First-principles data

crystal	method	volume [Å³ per atom]	measured
orthorhombic bismuth trisulfide	PET-OMat-S+D3(BJ) (machine-learned potential)	24	volume 25.35 Å³/atom (diffraction)